- cubic GeTi (F-43m): DFT (PBEsol) (remark: doubtful: the cell is unstable against strain in DFT) elastic constant C11 53.79 GPa, elastic constant C12 71.96 GPa, elastic constant C44 -19.09 GPa
- trigonal BN2Sc (P3m1), pressurized to 5 GPa: PBE0 calculated smallest direct gap 4.009 eV
- hexagonal AlB2N3 (P63/mmc): PBEsol+D3(BJ) electron effective mass 0.69 m_e
- TaMo2ReS8 (Pmm2): r2SCAN+D3(BJ) formation energy -0.96 eV/atom
- hexagonal GaLaMg (P-62m), same cell size and shape as MgGdGa: PBEsol+U (remark: doubtful) density of states within about 0.2 eV of the Fermi level 0.388 states/eV per atom
- monoclinic Ge5Si4Sn (Cm), (010) plane strained biaxially by +2.4%: PET-OMat-S (machine-learned potential) energy relative to the unstrained cell 11.86 meV/atom, mean in-plane stress, positive in tension 3.266 GPa
- NbCoAl (Amm2): DFT (PBEsol) lattice constant a 7.871 Å, lattice constant b 4.977 Å, lattice constant c 8.375 Å, density 7.240 g/cm³, mean distance to the nearest neighbour 2.482 Å, shortest distance from Nb to its first shell of neighbours 2.676 Å
- rhombohedral GeHgIr4Mn2 (R-3m), (0001) plane strained biaxially by +3%, remaining dimensions unchanged: DFT (PBE) mean distance to the nearest neighbour 2.596 Å, shortest distance from Mn to its first shell of neighbours 2.629 Å, longest distance from Mn to its first shell of neighbours 3.209 Å
- WMoS2Te2 (P-6m2), +1% uniaxial strain along [0001]: PBE+D3(BJ) energy relative to the unstrained cell 0.339 meV/atom, uniaxial stress, positive in tension 0.640 GPa
- CuCrS2 (R-3m), -3% uniaxial strain along [0001]: TPSS magnetic moment 0.00 μB/atom
- Ta2WCN2 (Pm), +3.6% uniaxial strain along [001]: DFT (PBEsol) volume 11.4 Å³/atom
- SSb6Se4Te4, nanosheet: LAK (remark: doubtful) electron affinity 4.36 eV
- cubic Ba2BiO6Sc (Fm-3m), ordered P4/mmm structure with 100% unlike-atom pairs: HSEsol (remark: doubtful: it includes the strain energy of another functional's geometry) energy relative to the P4/mmm order with 33% unlike pairs -63.94 meV/atom
- monoclinic Ni3Sb2Sn2 (Cm), (001) plane strained biaxially by +3%: DFT (PBEsol) longest distance from Ni to its first shell of neighbours 2.878 Å, strain normal to the (001) plane -2.559 %
- rhombohedral BaCl2F2Pb (R-3m): RPBE volume 28.5 Å³/atom
- ScTeCl, sheet, +1.2% uniaxial strain in its plane, at right angles to a shortest lattice vector: HSE06 hybrid DFT calculated smallest direct gap 3.143 eV
- Cl6IrRu, nanosheet, -1% uniaxial strain along the shortest lattice vector: DFT (PBE) work function 5.87 eV
- trigonal C2SiW (P3m1), ordered P3m1 structure with 25% unlike-atom pairs: PET-OMat-S (machine-learned potential) energy relative to the P63mc order -74.53 meV/atom
- beta-germanium tetrabromide, (001) plane strained biaxially by +1.5%: r2SCAN+D3(BJ) volume 35.0 Å³/atom [experiment: unstrained GeBr4 (P21/c): volume = 34.68 Å³/atom (93 K, diffraction)]
- rhombohedral IN2O (R-3m): rev-vdW-DF2 lattice constant a 3.105 Å, lattice constant c 44.66 Å, density 4.566 g/cm³, mean distance to the nearest neighbour 2.018 Å
- orthorhombic AsMoP (Cmc21), uniaxially strained by +3.6% along [100]: PET-OMAD-S (machine-learned potential) volume 15.7 Å³/atom
- monoclinic Mo4S6SeTe (Pm): PET-MAD-S 1.6+D3(BJ) (machine-learned potential) volume 19.0 Å³/atom
- rhombohedral Be4CdS3Se2 (R3m): r2SCAN meta-GGA hole mass (harmonic mean over directions) 0.690 m_e
- monoclinic S4VZr (P2/m): PBE+D3(BJ) mean distance from the Zr site to its 6 nearest neighbours 2.525 Å